Calculated properties

| Crystal | Symmetry | System | Method | Remark | Result | experiment |
|---|---|---|---|---|---|---|
| marcasite-type FeSe2 | - | +2.4% biaxial strain in the (100) plane, other dimensions held | LDA | - | calculated VBM–CBM gap 0.33 eV | unstrained FeSe2 (orthorhombic, Pnnm): band gap 1.0 eV |
| CdCN2 | R-3m, rhombohedral | at 10 GPa | PBEsol | without LO-TO splitting | highest Γ-point phonon frequency 2126 1/cm | - |
| 2H graphite (C) | - | +1.2% biaxial strain in the (0001) plane | rev-vdW-DF2 | - | out-of-plane strain ε⊥ for the (0001) orientation 0.185 % | - |
| B1 PbS | - | - | PBEsol | - | atomic volume 25.7 Å^3/atom | volume 25.98 Å³/atom (200 K, diffraction) |